Task: estimate the r²SCAN result for B3NO6 (C2).
Answer: total magnetic moment per atom 0.0 Bohr magnetons per atom

Q: What does r²SCAN+rVV10 give for AlWO5 (P-3)?
A: The highest magnetic moment on any atom is 0.55 μB, the saturation magnetization is 0.00 T and the ferromagnetic stabilization energy relative to the lowest competing magnetic order is -49 meV per magnetic atom.

Q: What does r²SCAN give for a (11-22)-oriented surface of NbMn2 Laves phase?
A: The surface energy is 2.3 J m-2.

Q: What does r²SCAN give for Ti6MnGe (C2/m)?
A: The total magnetic moment per atom is 0.0 Bohr magnetons per atom.

Q: What does r²SCAN+rVV10 give for CuMnOSe (P2/c)?
A: The highest magnetic moment on any atom is 3.64 μB, the saturation magnetization is 0.00 T, the absolute value of the spin polarization at E_F is 0.00 % and the ferromagnetic stabilization energy relative to the lowest competing magnetic order is -61 meV per magnetic atom.

Q: What does r²SCAN give for NiPd5In2 (P4/mmm)?
A: The enthalpy of formation is -0.4 eV atom⁻¹.

Task: estimate the r²SCAN result for K2FeTe2 (Ibam).
Answer: highest magnetic moment on any atom 3.38 μB, saturation magnetization 0.00 T and ferromagnetic stabilization energy relative to the lowest competing magnetic order -3.5 meV per magnetic atom

Task: estimate the r²SCAN+U result for NiIn3O6 (P-1).
Answer: enthalpy of formation -1.6 eV atom⁻¹

Q: What does HSEsol give for Cs2SbCl6 (I41/amd)?
A: The V/N is 32 Å3/atom.

Q: What does r²SCAN+U give for LiMn2O4 (P2_13)?
A: The calculated E_g (direct) is 2.40 eV.
In experiments on LiMn2O4 (Fd-3m), the band gap is 1.2 eV.

Task: estimate the r²SCAN result for La5Mn3N8 (Pmmm).
Answer: enthalpy of formation -1.2 eV atom⁻¹

Task: estimate the r²SCAN result for CaSiAs2S6 (P1).
Answer: D_calc 2.36 g/cc, decomposition energy ΔE_d (compound minus competing phases) 106 meV/atom and cohesive energy of the solid 3.73 eV atom⁻¹

Q: What does r²SCAN give for Cr3SiTe3 (R-3m)?
A: The V/N is 22 Å3/atom.

Task: estimate the r²SCAN result for ZrBe2C2 (P-3m1).
Answer: G 201 GPa and Young's modulus E 460 GPa

Q: What does HSE give for ZnAl2Se4 (I-4)?
A: The calculated electronic band gap is 3.3 eV.
Experimentally, ZnAl2Se4 (I-4) has a band gap of 3.52 eV (13 K, optical energy gap).

Task: estimate the r²SCAN result for Zr3MoN6 (Ibca).
Answer: total magnetic moment per atom 0.0 Bohr magnetons per atom